| formula | space group | case | functional | remark | computed band-gap energy [eV] | measured |
|---|---|---|---|---|---|---|
| rubidium lanthanum selenide RbLaSe2 | R-3m | (11-20) surface, slab thickness = 8.8 Å | HSE06 | - | 3.06 | - |
| K2SrPbGe2O7 | P3 | - | r2SCAN50 | - | 7.62 | - |
| tin telluride Sn2Te5 | C2/m | (100) surface, slab thickness = 11.7 Å | HISS | - | 1.53 | - |
| TiWO4 | Pnc2 | - | HSEsol | - | 0.00 | - |
| BaPdO3 | C2/m | - | HISS | - | 4.18 | - |
| scheelite-type calcium molybdate | I41/a | - | HISS | - | 5.79 | band gap = 3.79 eV (tetragonal scheelite, powder, UV-vis diffuse reflectance) |
| Pt5Ni intermetallic | P-62m | (10-10) surface, slab thickness = 16.3 Å | HSE06 | - | 0.00 | - |
| Nb2Pt intermetallic | - | (101)-oriented film, ~12 Å thick | r²SCAN | - | 0.00 | - |
| (10-11) ilmenite-type magnesium metatitanate surface | - | slab thickness = 4.2 Å | HISS | - | 5.91 | bulk MgTiO3 (R-3): band gap = 3.7 eV (298 K) |
| Cu4Al4TeSe3S4 | P1 | - | HSE06 | - | 2.43 | - |
| CaY2Cu6 intermetallic | P6/mmm | (10-10) surface, slab thickness = 6.3 Å | HSE06 | - | 0.00 | - |
| Ti5NbAl6 intermetallic | Immm | (001) surface, slab thickness = 5.9 Å | HSE06 | - | 0.00 | - |
| PbO (lead monoxide) | Pnma | isolated sheet, 2-layer stack | r2SCAN+rVV10 | - | 2.43 | bulk PbO (tetragonal alpha-PbO, P4/nmm): band gap = 1.9 eV (optical measurement) |
| (110) Cd2OS surface | Cmc21 | slab thickness = 7.0 Å | r2SCAN+SOC | doubtful: the cells may differ in a second way, such as a distortion that only some of them made, so their differences needn't come from the stated change | 1.61 | - |
| Ca2CdSb2 | Pnma | (010) surface, 6.9 Å film | HSE06 | - | 0.63 | - |
| copper cadmium indium sulfide CuCd2InS4 | Fmm2 | - | r²SCAN | - | 0.61 | - |
| manganese palladium telluride MnPdTe4 | - | (010)-oriented film, t_film ≈ 8 Å, surface ∥ parent {11-20}_hex | r²SCAN | - | 0.00 | - |
| V3Mo2Rh | P4/mmm | (101) surface, 11.5 Å film | BEEF-vdW | - | 0.00 | - |
| 1T-chromium diselenide | - | - | HSE06 | - | 0.00 | CrSe2 (1H (trigonal prismatic) monolayer, P63/mmc): band gap = 0.75 eV (monolayer, film, nanostructure, scanning tunneling spectroscopy) |
| Sc5BiSe4 | Immm | (010) surface, 8.3 Å film | HSEsol | - | 0.00 | - |
| Ba2Ag intermetallic | I4/mmm | - | N12 | - | 0.00 | - |
| Hf2RuZn | P4/mmm | (110) surface, 13.6 Å film | HSEsol | - | 0.00 | - |
| (110) CsCl-type AlY surface | - | slab thickness = 12.6 Å | GGA-PBEsol | - | 0.00 | - |
| niobium molybdenum silicide NbMoSi | Pnma | (001) surface, slab thickness = 12.0 Å | HSE06 | - | 0.00 | - |
| Cs3RbAg2PAs | Pm | - | HSE06 | - | 1.59 | - |
| La3PdSn3Ge2 | P-62m | (10-10) surface, 13.2 Å film | BEEF-vdW | - | 0.00 | - |
| barium strontium silicide BaSrSi | Pnma | (100) surface, slab thickness = 8.4 Å | r²SCAN | - | 0.29 | - |
| BaCaZn intermetallic | P21/m | - | vdW-DF-C09 | - | 0.00 | - |
| calcium tin telluride CaSn2Te3 | Immm | (001) surface, slab thickness = 13.4 Å | HSE06 | - | 0.56 | - |
| Pd2AgGa intermetallic | - | (110)-oriented film, roughly 8 Å in thickness, outermost Ag sites occupied by Cu | HSE06 | - | 0.00 | - |
| PdAu2Zn2 intermetallic | R-3m | (10-11) surface, slab thickness = 10.8 Å | HISS | - | 0.00 | - |
| BaCaGa intermetallic | P4/nmm | - | r²SCAN | - | 0.00 | - |